Simulation summary

Y2Pt3Cu (P63/mmc, no. 194) / HSEsol / mean density of states in a window of roughly ±0.4 eV centred on EF 0.303 states/eV per atom
Ti4N3 (Cmmm, no. 65) / r²SCAN / mean density of states in a window of roughly ±0.4 eV centred on EF 0.480 states/eV per atom
Sc5Co2 (C2/c) / BEEF-vdW / mean density of states in a window of roughly ±0.4 eV centred on EF 1.149 states/eV per atom
C15 TaV2 / N12 / mean density of states in a window of roughly ±0.4 eV centred on EF 1.350 states/eV per atom
Nb5SnGe2 (Fmmm, no. 69), neutral Sn self-interstitial, 32 atoms/cell / GGA-PBEsol / mean density of states in a window of roughly ±0.4 eV centred on EF 0.529 states/eV per atom
Sc4WRu5 (P4/mmm) / GGA-PBEsol / mean density of states in a window of roughly ±0.4 eV centred on EF 0.666 states/eV per atom
Ni / GGA-PBEsol / mean density of states in a window of roughly ±0.4 eV centred on EF 1.520 states/eV per atom / near-EF spin polarization -65.49 % / largest single-site spin moment (m_max) 0.616 Bohr magnetons; vs expt.: ordered moment 0.62 μB (for Ni, neutron scattering)
W3Mo3Al2 (Pmm2) / r²SCAN / mean density of states in a window of roughly ±0.4 eV centred on EF 0.400 states/eV per atom